Computed values

r2SCAN predicts that As replacing Te (site 1 of 2) in Zn3Mg3Se4Te2 [P3m1, no. 156] (1 of 6 replaced) has a cell length a of 4.181 angstrom, a unit-cell parameter c of 20.73 angstrom, a mean dopant-site bond length (CN = 4) of 2.458 angstrom and a change in average atomic volume of -1.522 %. AM05 predicts that a neutral Al-on-Au antisite in HfAuAl [F-43m] (48-atom cell) (remark: doubtful: the moment doesn't fit the electron count, so bands are partly filled on this k-mesh) has a computed widest band gap in the vicinity of the Fermi level of 0.382 eV and a computed E_gap (HOMO-LUMO) of 0.000 eV. PBEsol predicts that BiCuTlCl6 [C2, no. 5] (remark: without LO-TO splitting) has an ω_max(Γ) of 268 cm-1. r2SCAN predicts that Zr replacing Hf (8-fold site) in In3Hf5 [P63/mcm, no. 193] (1 of 20 replaced) has a cell length a of 8.411 angstrom, a unit-cell parameter c of 5.783 angstrom, a mean dopant-site bond length (CN = 8) of 2.946 angstrom and a change in average atomic volume of 0.199 %. r2SCAN predicts that a (100)-oriented surface of MnTiO4 [I-4m2, no. 119] (film thickness 3.7 Å) has a highest spin moment of any atom of 2.769 μ_B. HSE06 predicts that double perovskite lanthanum zinc titanate has a cell length a of 5.550 angstrom, a unit-cell edge length b of 5.643 angstrom, a unit-cell parameter c of 9.630 angstrom, a calculated density of 6.559 g/cm³, an average distance from each atom to its closest neighbor of 2.056 angstrom and an angle between the a and c axes of the conventional cell of 125.1 degrees. As measured, it has a = 5.575 Å (powder XRD, on the paper's own axes). OFR2 gives TiZr3N4 [Cmmm, no. 65] an electronic density of states near the Fermi level (within about 0.4 eV) of 0.378 states/eV per atom. PET-OMat-S (machine-learned potential) gives Ni2Mn3 [P4/mmm, no. 123] a softest optical mode frequency at q = 0 (negative if unstable) of 78.06 cm-1.